First-principles data

GGA-PBEsol gives zincblende beryllia ((110) plane strained biaxially by -1%) a cell volume per atom of 6.7 Å³/atom. In experiments on unstrained BeO (P63mc), the volume is 6.90 Å³/atom (diffraction).
SevenNet-0 (machine-learned potential) predicts that KNa$_2$TlBrCl$_3$ in Pm ((001) plane strained biaxially by +1.5%) (remark: without LO-TO splitting) has an ω$_{max}$(Γ) of 150 cm^-1.